Calculated properties

[DFT-PBEsol] Hf2ZrS6 (Cm, no. 8), -1% strain applied along the [100] axis (remark: doubtful): mean clamped-ion dielectric constant = 11.06, n_avg (long-wavelength limit, mean over directions) = 3.325
[rVV10] BiSb3S6 (Cm, no. 8), external pressure of 1.5 GPa: theoretical E_gap = 0.39 eV
[DFT-PBEsol] Y2ZnSb4 (P-4m2, no. 115) (remark: without LO-TO splitting): ω_max(Γ) = 191 1/cm
[vdW-DF2] Cu2TeI5Br (P1, no. 1) (remark: doubtful): hole conductivity effective mass (directional harmonic mean) = 0.649 mₑ
[vdW-DF-cx] InSbCl6 (P312, no. 149): hole conductivity effective mass (directional harmonic mean) = 1.735 mₑ, isotropic shear modulus μ (Hill approximation) = 5.02 GPa, Young's modulus (Voigt–Reuss–Hill average) = 13.04 GPa, single-crystal elastic constant C11 = 27.94 GPa, single-crystal elastic constant C12 = 14.19 GPa
[PET-OMAD-S+D3(BJ) (machine-learned potential)] SrCaBi4O8 (Cm, no. 8), biaxially strained by +1.2% in the (100) plane: E(ε) − E(0) = 1.376 meV atom⁻¹, average of the two in-plane principal stresses (tension taken as positive) = 1.151 GPa
[DFT-PBEsol] ordered GaP0.2As0.8 (I-4m2, no. 119) (remark: doubtful): static relative permittivity = 15.2
[AM05] Al2TaNbO8 (Immm) (remark: doubtful: it includes the strain energy of another functional's geometry): ΔH_mix relative to AlNbO4 (Cmmm) and AlTaO4 (Cmmm) = 0.224 meV atom⁻¹
[optB86b-vdW] Sn4Ge2Si3C3 (P1, no. 1): average DOS within approximately ±0.4 eV of the Fermi level = 0.152 states/eV per atom
[optPBE-vdW] Sn3Ge2Si7 (Cm, no. 8): average DOS within approximately ±0.4 eV of the Fermi level = 0.095 states/eV per atom
[PET-MAD-S 1.6 (machine-learned potential)] SiGe (I212121): atomic volume = 21.4 Å^3/atom
[rVV10] H2As2ZrO6 (P-3m1), on the lattice of H2P2ZrO6 (remark: without LO-TO splitting): ω_max(Γ) = 2212 1/cm
[HISS+SOC] ZnCdHg3STe4 (Cm, no. 8): electron band mass = 0.06 mₑ
[DFT-PBEsol] GaN (Cmc2_1, no. 36): single-crystal elastic constant C44 = 91.77 GPa, polycrystalline Poisson's ratio ν (Hill average) = 0.260, aggregate compressional wave velocity VP = 7.369 km s⁻¹, polycrystalline transverse sound velocity = 4.200 km s⁻¹, θD^el = 618.2 K [lab value: GaN (P63mc): Poisson's ratio 0.18 (single crystal, 298 K), longitudinal speed of sound 7.799 km/s (single crystal, average of measured single-crystal elastic constants), transverse speed of sound 4.444 km/s (single crystal, average of measured single-crystal elastic constants), Debye temperature 653 K (single crystal, from elastic constants, average of measured single-crystal elastic constants)]
[DFT-PBEsol] HfTiSnO6 (P312, no. 149), external pressure of 3 GPa: theoretical E_gap = 2.10 eV
[MACE-MPA-0 (machine-learned potential)] W2RhNi (Pmm2, no. 25): lowest zone-center optical phonon frequency (negative if imaginary) = 63.51 1/cm
[DFT (LDA)] Ti2WPd3Ge3 (Amm2, no. 38): average DOS within approximately ±0.2 eV of the Fermi level = 0.758 states/eV per atom
[DFT-PBEsol] Ti2TaRh3 (P4/mmm, no. 123): ΔEf = -0.66 eV atom⁻¹
[sX-LDA] InAu2AsTe4 (P1, no. 1): theoretical E_gap = 0.63 eV
[DFT-r2SCAN] ordered AlSb0.625As0.375 (R3, no. 146) (remark: doubtful: the gap is so narrow that the bands may be inverted): electron band mass = 0.06 mₑ
[DFT-PBEsol] ordered InP0.8Sb0.2 (Cm, no. 8), +1% strain applied along the [100] axis: theoretical E_gap = 0.00 eV
[BEEF-vdW] NaMgSb (P4/nmm, no. 129): atomic volume = 27.9 Å^3/atom [lab value: volume 27.57 Å³/atom (diffraction)]
[DFT-r2SCAN] KNa2POS3 (Cm, no. 8), external pressure of 0.5 GPa: lowest zone-center optical phonon frequency (negative if imaginary) = 80.82 1/cm, mean clamped-ion dielectric constant = 3.242, n_avg (long-wavelength limit, mean over directions) = 1.800
[M06-SX] Li2ScMnSe4 (P2/m, no. 10): theoretical E_gap = 0.00 eV
[HSE06+D3(BJ)] ZrSeS (Cm, no. 8): ΔEf = -1.69 eV atom⁻¹
[DFT-r2SCAN] ScYN2 (Pmmn, no. 59): lowest zone-center optical phonon frequency (negative if imaginary) = 120.6 1/cm, directionally averaged lattice thermal conductivity κL at 300 K = 10.19 W m⁻¹ K⁻¹, isotopically pure lattice thermal conductivity κ_pure at 300 K, averaged over x, y and z = 10.19 W m⁻¹ K⁻¹
[DFT-HSE06] ordered Ta2W0.5Mo0.5 (P4/mmm, no. 123): average DOS within approximately ±0.2 eV of the Fermi level = 0.777 states/eV per atom
[DFT (LDA)] SrCa2O3 (P-3m1, no. 164): ΔEf = -3.23 eV atom⁻¹
[LC-ωPBE] F (R-3m, no. 166) (remark: doubtful: the result may owe much to the strain of another method's geometry): theoretical E_gap = 12.11 eV
[r2SCAN+D3(BJ)] TeSe2 (C2, no. 5): lowest zone-center optical phonon frequency (negative if imaginary) = 103.0 1/cm
[vdW-DF2] Li3ScAs2 (P-3m1, no. 164): atomic volume = 17.1 Å^3/atom
[CAM-B3LYP] ordered Cd0.6Hg0.4S (R3m, no. 160), -3% strain applied along the [0001] axis: theoretical E_gap = 3.62 eV